Simulation summary

Formula, Space group, System, Method, Mean atomic volume [Å3/atom], experiment
Mo₃NbN₄, "Pm3̄m, No. 221", -, SevenNet-l3i5 (machine-learned potential), 10.5, -
CuZnO₂, "Pmc2₁, No. 26", -, SevenNet-l3i5 (machine-learned potential), 12.1, -
wurtzite AlN, -, uniaxially strained by +0.8% along [0001], DFT-LDA, 10.3, unstrained AlN (P63mc): volume 10.43 Å³/atom (diffraction)
TiO₂, "P3₂21, No. 154", "(0001) biaxial strain, ε = +0.8%", PW91, 20.1, unstrained TiO2 (P42/mnm): volume 10.38 Å³/atom (diffraction)
PbSnSTe, C2/m, -1% uniaxial strain along [010], DFT-LDA, 27.2, -
ordered Sn₀.₂₅Si₀.₂₅Ge₀.₅, "P3m1, No. 156", "(0001) biaxial strain, ε = +1.6%", GGA-PBE, 26.5, -
ordered Mg₀.₅Cd₀.₅S, "R3̄m, No. 166", under 8 GPa, r2SCAN+D3(BJ), 17.2, -
ordered PbZr₀.₅Ti₀.₅S₃, "Amm2, No. 38", -, PET-OMat-S (machine-learned potential), 25.2, -
Si₃CO₈, "C2, No. 5", "(001) biaxial strain, ε = +0.75%", GGA-PBEsol, 11.9, -
YLuSe2F2, R-3m, -1.6% biaxial strain in the (0001) plane, GGA-PBEsol, 19.6, -
spinel LiCr₂O₄, -, -, PET-OMat-S (machine-learned potential), 10.4, -
Al₂NP, "P3m1, No. 156", -, PBE+D3(BJ), 14.8, -